Computed values

HgBiOTe in C2
functional: r2SCAN
mean radius of the first coordination shell around the tellurium site: 2.717 Å

AgCu2InS4 in I-42m, lattice fixed to that of AgCu2GaS4
functional: PBEsol+D3(BJ)
calculated Eg: 0.00 eV

H4LiNa3 in Pm-3m
functional: PBEsol
remark: doubtful: the cell and its end members may not have kept one structure
energy relative to the composition-weighted average of LiH and NaH in their Fm-3m forms: 43.15 meV/atom

AlGaPSb in Pmc2_1
functional: LDA
V/N: 23.7 A^3/atom

HfZrWC2 in R3m
functional: HSE06
V/N: 13.6 A^3/atom

WC-type zirconium monosulfide
functional: r2SCAN
density: 5.717 g/cm³
average nearest-neighbor distance: 2.641 Å
cell parameter a: 3.457 Å
c lattice constant: 3.460 Å
mean bond length between the S site and its 6 nearest neighbours: 2.641 Å
observed: a = 3.446, c = 3.445 Å (powder)

AgAsTe2Y2 in I-4m2
functional: r2SCAN
density: 4.756 g/cm³
average nearest-neighbor distance: 2.814 Å
cell parameter a: 4.717 Å
c lattice constant: 19.33 Å
mean bond length between the Y site and its 4 nearest neighbours: 2.875 Å

HgZn3S2Te2 in R3m
functional: B1WC
calculated min. direct gap: 0.155 eV

Cu2Mg2Sr in I4/mmm
functional: r2SCAN
ΔHf: -0.05 eV atom⁻¹

LaPPd in P-6m2
functional: PET-OMAD-S (machine-learned potential)
ΔHf: -1.37 eV atom⁻¹

CHf2InZr in P4/mmm, lattice fixed to that of Hf2TiInC
functional: SG4
minimum optical phonon frequency ω_min at the Γ point (imaginary modes negative): 133.9 cm^-1

Cd2HgMg2Te5 in Imm2, under biaxial strain of +1.6% in the (100) plane, other dimensions fixed
functional: r2SCAN
minimum optical phonon frequency ω_min at the Γ point (imaginary modes negative): 24.23 cm^-1
mean electronic dielectric constant ε∞: 7.022
direction-averaged n(0): 2.650